Simulation summary

Calculations on rhombohedral magnesium gallate (#160) with DFT-LDA (remark: doubtful: it includes the strain energy of another functional's geometry) yield an E_f of -2.45 eV/atom.

With GGA-PBEsol, we obtain for rhombohedral NaPS2 (#160) an E_f of -0.45 eV/atom.

Calculations on tetragonal Cu2InAlTe4 (#121) with r²SCAN+D3(BJ)-ATM yield an E_f of -0.37 eV/atom.

With r²SCAN+SOC, we obtain for rhombohedral Na4RaP2 (#166) an E_f of -0.63 eV/atom.

With GGA-PBEsol, we obtain for cubic CoPd3Si8 (#221) an E_f of -0.37 eV/atom.

Calculations on monoclinic Pt4Pd4ZnAg (#12) with r²SCAN yield an E_f of -0.13 eV/atom.

Calculations on tetragonal ScAu2Zn (#123) with OFR2 yield an E_f of -0.57 eV/atom.

Calculations on orthorhombic YTiB4 (#71) with mBEEF yield an E_f of -0.69 eV/atom.

With MACE-MPA-0 (machine-learned potential), we obtain for tetragonal scandium niobate (#88) an E_f of -3.13 eV/atom.

Calculations on LaNiBi (P63/mmc) with r²SCAN yield an E_f of -0.70 eV/atom.

Calculations on CuSnP2 (I-42d) with r²SCAN yield an E_f of -0.05 eV/atom.

With HSE, we obtain for orthorhombic BaZnGa (#44) an E_f of -0.35 eV/atom.

Calculations on PdIn (P63/mmc) with WC yield an E_f of -0.40 eV/atom. Experiment gives PdIn (Pm-3m) a formation enthalpy of -122.8 kJ/mol, or -0.6364 eV/atom (powder, 320 K, liquid-tin solution calorimetry).

Calculations on SrScAlTeSe3 (Aem2) with PET-OMAD-S (machine-learned potential) yield an E_f of -1.34 eV/atom.

Calculations on trigonal TlMgRhI6 (#149) with r²SCAN+D3(BJ)-ATM+SOC yield an E_f of -0.89 eV/atom.

With rev-vdW-DF2, we obtain for tetragonal Sc4HfAg (#123) (remark: doubtful: it includes the strain energy of another functional's geometry) an E_f of -0.06 eV/atom.

Calculations on monoclinic Zr3TiP2S4 (#6) with rVV10 yield an E_f of -1.46 eV/atom.

Calculations on tetragonal KMg4Sb3 (#123) with HSE yield an E_f of -0.57 eV/atom.

With MACE-MPA-0 (machine-learned potential), we obtain for hexagonal SrSiTeO6 (#188) an E_f of -2.31 eV/atom.

Calculations on Zr2VIn (P4/mmm) with HSE yield an E_f of -0.14 eV/atom.

With r²SCAN, we obtain for cubic Ag2Sb (#225) an E_f of 0.11 eV/atom.

With HSE, we obtain for tetragonal FeGa2Se4 (#82) (remark: doubtful: it includes the strain energy of another functional's geometry) an E_f of -0.69 eV/atom.

With r²SCAN, we obtain for orthorhombic TaNb2WP4 (#25) an E_f of -0.92 eV/atom.

With r²SCAN, we obtain for cubic NbCoSi (#216) an E_f of -0.64 eV/atom.

Calculations on rhombohedral In3Ga2B2Bi7 (#160) with r²SCAN+SOC yield an E_f of 0.36 eV/atom.

With GGA-PBEsol, we obtain for monoclinic In2PbGeI4Br2 (#8) an E_f of -0.67 eV/atom.

With PET-OMat-S (machine-learned potential), we obtain for BaZn4Si3 (P4/mmm) an E_f of -0.16 eV/atom.

Calculations on trigonal ZrSn3S7Se (#156) with optB88-vdW yield an E_f of -0.80 eV/atom.

With PET-MAD-S 1.6 (machine-learned potential), we obtain for tetragonal ScRhCu2 (#123) an E_f of -0.48 eV/atom.

With HSE, we obtain for cubic CsInCl3 (#225) (remark: doubtful: it includes the strain energy of another functional's geometry) an E_f of -1.55 eV/atom.

Calculations on rhombohedral silver aluminum telluride (#166) with GGA-PBEsol yield an E_f of -0.21 eV/atom.

Calculations on tetragonal SrCaSi (#131) with rSCAN (remark: doubtful: it includes the strain energy of another functional's geometry) yield an E_f of -0.46 eV/atom.